We ran PBEsol on NaLaTi2O6 (I-42m) (-1.2% biaxial strain in the (100) plane) and found that its volume per atom is 11.3 Å³/atom.
We ran RPBE+D3 on tetragonal ordered Mg₀.₅Hg₀.₅I₂ (P-4m2, tetragonal) and found that its volume per atom is 42.2 Å³/atom.
We ran PBE on C15b ZrNi₅ ((111) plane strained biaxially by +2.4%) and found that its volume per atom is 12.9 Å³/atom.
We ran PET-OMAD-S (machine-learned potential) on tetragonal ordered BeS₀.₈Se₀.₂ (I-4m2, tetragonal) and found that its volume per atom is 14.7 Å³/atom.
When trigonal Hf₂TiSe₄Te₂ (P3m1, trigonal) is calculated with rev-vdW-DF2, the volume per atom is 26.1 Å³/atom.
Measurements on unstrained Cu2Sb (P4/nmm) find a volume of 16.28 Å³/atom (diffraction). We ran r2SCAN on cuprostibite (Cu₂Sb) ((001) plane strained biaxially by +0.75%) and found that its volume per atom is 16.3 Å³/atom.
Experiment gives unstrained SrTiO3 (Pm-3m) a volume of 11.85 Å³/atom (diffraction). We ran LAK on cubic SrTiO3 (Pm-3m) (-3% biaxial strain in the (001) plane) and found that its volume per atom is 11.8 Å³/atom.
When Pd2TeSeS2 (Pc) (+1.2% uniaxial strain along [001]) is calculated with r2SCAN, the volume per atom is 23.4 Å³/atom.
Experiment gives HgI2 (P42/nmc) a volume of 39.46 Å³/atom (diffraction). When α-HgI2 (P42/nmc) is calculated with PBEsol+D3(BJ), the volume per atom is 37.1 Å³/atom.
When β-Hg₂MoO₄ (P2₁/c, monoclinic) (uniaxial [001] strain of +2.4%) is calculated with rev-vdW-DF2, the volume per atom is 18.2 Å³/atom.
When trigonal GaIn₅N₆ (P3m1, trigonal) is calculated with PET-OMat-S (machine-learned potential), the volume per atom is 15.4 Å³/atom.
We ran PET-OMat-S (machine-learned potential) on ScInAl2N4 (P4/mmm) and found that its volume per atom is 10.6 Å³/atom.
When rhombohedral ordered In₀.₅Ga₀.₅N (R-3m, rhombohedral) is calculated with optB88-vdW, the volume per atom is 11.7 Å³/atom.
We ran PBE on tetragonal FeCo₆Pt₇ (P4/mmm, tetragonal) ((001) plane strained biaxially by -1%) and found that its volume per atom is 13.5 Å³/atom.
Experiment gives unstrained BiFeO3 (R3c) a volume of 12.36 Å³/atom (296 K, diffraction). We ran MACE-MPA-0 (machine-learned potential) on rhombohedral BiFeO₃ (uniaxial [11-20] strain of -1%) (remark: not the ground state) and found that its volume per atom is 13.1 Å³/atom.
We ran r2SCAN+rVV10 on trigonal MoReS₂Se₂ (P3m1, trigonal) and found that its volume per atom is 19.2 Å³/atom.
When monoclinic Ga₂Al₂N₂AsP (P2, monoclinic) ((001) plane strained biaxially by +1.5%) is calculated with r2SCAN, the volume per atom is 15.8 Å³/atom.
When BaSrTiZrO6 (F-43m) (-0.8% biaxial strain in the (001) plane) is calculated with PBEsol, the volume per atom is 13.1 Å³/atom.
We ran r2SCAN on tetragonal La₂ScAlSe₆ (P4/mmm, tetragonal) and found that its volume per atom is 25.2 Å³/atom.
When tetragonal BaCdPF (P4/nmm, tetragonal) is calculated with optB88-vdW, the volume per atom is 23.2 Å³/atom.
We ran PBE on tetragonal MnAu₂ (I4/mmm, tetragonal) (at 10 GPa) and found that its volume per atom is 15.8 Å³/atom.
We ran PBEsol on rhombohedral ordered Cd₀.₂₅Zn₀.₇₅O (R3m, rhombohedral) and found that its volume per atom is 12.8 Å³/atom.
When SrZnSi2O6 (C2/c) is calculated with SevenNet-0 (machine-learned potential), the volume per atom is 12.1 Å³/atom.
We ran r2SCAN on rhombohedral Fe₃SO₆ (R3, rhombohedral) (at 10 GPa) and found that its volume per atom is 10.5 Å³/atom.